DFT results

## InSc4SiC2 (P-6m2, #187)
HSE results
volume: 17.4 Å³ per atom

## As2Se3 (C2/m, #12)
MACE-MPA-0+D3(BJ) (machine-learned potential) results
volume: 24.3 Å³ per atom
experiment: volume 23.13 Å³/atom (diffraction)